{"formula": "chalcopyrite BeGeN2", "xc": "RPA@r²SCAN", "energy of formation [eV/atom]": -0.76}
{"formula": "Na2CdZn3AlGaTe8", "sg": "P1", "xc": "PBEsol", "lowest optical phonon at the zone centre (negative if imaginary) [cm⁻¹]": 28.05}
{"formula": "Ti2Sn", "sg": "P63/mmc", "xc": "HISS", "volume [Å³/atom]": 17.7, "experiment": "volume 17.81 Å³/atom (diffraction)"}
{"formula": "Al3BSb4", "sg": "Amm2", "xc": "HSE12s", "volume [Å³/atom]": 26.2}
{"formula": "W2TiMoSe8", "sg": "Pmm2", "xc": "rVV10", "density of states within about 0.4 eV of the Fermi level [states/eV per atom]": 0.372, "shear modulus (Hill average) [GPa]": 27.84, "Young's modulus (Hill average) [GPa]": 70.16, "Poisson's ratio (Hill average)": 0.260}
{"formula": "K5AuBr4", "sg": "C2/m", "case": "on the lattice of K5AuCl4", "xc": "evGW@r²SCAN", "calculated band gap [eV]": 6.40}
{"formula": "Hg4SSeTe2", "sg": "I-42m", "case": "-1.2% uniaxial strain along [110]", "xc": "r2SCAN", "lattice constant a [Å]": 6.290, "lattice constant c [Å]": 12.70, "density [g/cm³]": 7.727, "mean distance to the nearest neighbour [Å]": 2.666, "shortest distance from Hg to its first shell of neighbours [Å]": 2.598, "longest distance from Hg to its first shell of neighbours [Å]": 2.814}
{"formula": "SrTa2S5O", "sg": "Cm", "case": "+1% uniaxial strain along [001]", "xc": "r2SCAN", "longest distance from S to its first shell of neighbours [Å]": 2.505, "mean transverse strain [%]": -0.206}